compound, symmetry, system, theory, remark, result, observed
tetragonal ordered Mg0.5Zn0.5PbS2, "I-4, #82", -, DFT (r2SCAN), doubtful: the cell's symmetry or starting geometry may have kept it from a lower structure, average electron effective mass 0.49 m0, -
cubic SrTiO3, Pm-3m, +4.5% shear strain between [001] and [110], vdW-DF-C09, -, theoretical E_g 1.71 eV, "unstrained SrTiO3 (Pm-3m): band gap 3.2 eV (powder, photoelectrochemical photocurrent spectrum)"
tetragonal CuAgCa2S2F2, "P-4m2, #115", -, DFT (r2SCAN), -, formation energy -2.23 eV atom⁻¹, -
CoZn, P4/mmm, -, DFT (PBEsol), -, atomic volume 11.6 A^3/atom, -
tetragonal CoRh2Ge, "I4/mmm, #139", -, DFT (PBEsol), -, second-order elastic constant C33 314.6 GPa; second-order elastic constant C44 120.2 GPa; Voigt-Reuss-Hill Poisson ratio ν_VRH 0.336; longitudinal acoustic velocity (polycrystalline average) 5.678 km s⁻¹; polycrystalline shear wave velocity 2.823 km s⁻¹; Debye temperature from elastic constants 402.9 K, -
orthorhombic InB3N4, "Amm2, #38", "biaxially strained by +1.5% in the (010) plane, cell otherwise fixed", hybrid DFT (HSE06), -, average nearest-neighbour interatomic distance 1.543 Å; distance from nitrogen to the closest atom in its first coordination shell 1.340 Å; largest N–ligand distance in the first coordination shell 1.513 Å, -
orthorhombic CoIr5, "Amm2, #38", ↑↓↑↓ spin order, AM05, -, magnetic moment 0.00 μB per atom, -
rhombohedral Cr2SrKRbO8, "R3m, #160", -, hybrid DFT (HSE06), -, unit-cell edge length a 5.744 Å; c-axis lattice parameter 21.60 Å; volumetric mass density 3.585 g/cm³; average nearest-neighbour interatomic distance 1.864 Å; distance from chromium to the closest atom in its first coordination shell 1.603 Å; largest Cr–ligand distance in the first coordination shell 1.634 Å, -
trigonal TaHfSi2C4, "P3m1, #156", -, DFT (r2SCAN), -, DOS within ~0.2 eV of E_F 0.357 states/eV per atom, -
tetragonal CoSr2AsO6, "I4/m, #87", -, DFT (PBEsol), not the ground state, incompressibility 158 GPa, -
trigonal Ti3Zr3CN2, "P31m, #157", -, BEEF-vdW, -, magnetic moment 0.12 μB per atom, -
orthorhombic NiTbC2, "Amm2, #38", -, PBEsol+SOC, -, magnetic moment 1.46 μB per atom, -
monoclinic LiSeAsS, "Cm, #8", -1% isotropic strain within the (100) plane, hybrid DFT (HSE06), -, threshold energy for strong absorption (10 per micrometer) 0.939 eV; reflectance R at λ = 589 nm 43.70 %; n(589 nm) 3.394; 589 nm extinction coefficient 2.192; n(193 nm) 2.425; 193 nm extinction coefficient 1.448, -
tetragonal AlNaSi, "P4/nmm, #129", -, MACE-MPA-0 (machine-learned potential), -, atomic volume 20.4 A^3/atom, volume 21.03 Å³/atom (diffraction)
rhombohedral Mg7Se5Te2, "R3m, #160", -1% [11-20] uniaxial strain, DFT (r2SCAN), -, directionally averaged hole effective mass (harmonic mean) 0.553 m0; strain energy 0.432 meV/atom; uniaxial normal stress (compression negative) -0.484 GPa, -
rhombohedral AuCa2O2I, "R-3m, #166", "biaxially strained by +1.5% in the (10-10) plane, cell otherwise fixed", hybrid DFT (HSE06), -, theoretical minimum direct energy gap 3.639 eV; optical transition energy (median) 7.732 eV, -